Computed values

Formula & Space group & Case & Method & Remark & Volume [Å³/atom] & lab value \\
\hline
Pb2CaNBi & #123 & - & PET-OMat-S (machine-learned potential) & - & 26 & - \\
Pb5Sn2Se7 & #71 & ordered Immm structure with 29% unlike-atom pairs & PET-OMAD-S (machine-learned potential) & - & 28 & - \\
V2GaC MAX phase & - & +2% (0001) biaxial strain & r²SCAN & - & 12 & - \\
Pd3Ni3GeSi5 & #99 & - & SevenNet-l3i5 (machine-learned potential) & doubtful: it relaxed to a cell whose proportions differ from the given one's by over 8% & 13 & - \\
TaNbVWTe8 & #8 & +3% (100) biaxial strain & rVV10 & - & 28 & - \\
In3Se2S & P3m1 & at 3 GPa & DFT-LDA & - & 25 & - \\
Cd3Sn2Se2Te3 & #12 & - & HSE & - & 28 & - \\
Ni7Sn & #187 & - & GGA-PBEsol & - & 11 & - \\
413 MAX phase Ti4AlN3 & - & +2% (10-10) biaxial strain & MACE-MPA-0 (machine-learned potential) & - & 12 & unstrained Ti4AlN3 (P63/mmc): volume = 11.33 Å³/atom (diffraction) \\
CaCu2O3 & #59 & -0.5% (001) biaxial strain & MACE-MPA-0 (machine-learned potential) & - & 13 & - \\
RbZnP & #187 & - & BEEF-vdW & - & 28 & - \\
ordered Ga0.5Al0.5As & #12 & - & r²SCAN & - & 23 & - \\
MnP-type tungsten phosphide & #62 & - & mBEEF & - & 14 & volume = 14.39 Å³/atom (diffraction) \\
bismuth oxysulfide & #58 & P = 1.5 GPa & r²SCAN & doubtful: the cell's symmetry or starting geometry may have kept it from a lower structure & 17 & - \\
CuO & R3m & +0.8% biaxial strain in the (0001) plane & r²SCAN & - & 11 & unstrained CuO (C2/c): volume = 10.13 Å³/atom (diffraction) \\
delta-Al3Ni2 & - & - & EAM (force field) & - & 16 & - \\
Al3NAs2 & #164 & - & OFR2 & - & 15 & - \\
Na2YBiTe4 & P2/m & - & r2SCAN-L & - & 32 & - \\
FeNi3 & #123 & - & EAM (force field) & not the ground state & 11 & FeNi3 (Pm-3m): volume = 11.14 Å³/atom (diffraction) \\
TiCo & #62 & - & HSE & - & 13 & - \\
Nb4AlC2 & R-3m & - & r²SCAN & - & 15 & - \\
V7Cr6 & #166 & +3% (0001) biaxial strain & MACE-MPA-0 (machine-learned potential) & - & 13 & - \\
bismuth tribromide & #14 & ε_[010] = -1%, uniaxial & PET-OMat-S+D3(BJ) (machine-learned potential) & - & 35 & unstrained BiBr3 (C2/m): volume = 36.37 Å³/atom (diffraction) \\
LaYSbAs & R3m & - & r²SCAN & - & 30 & - \\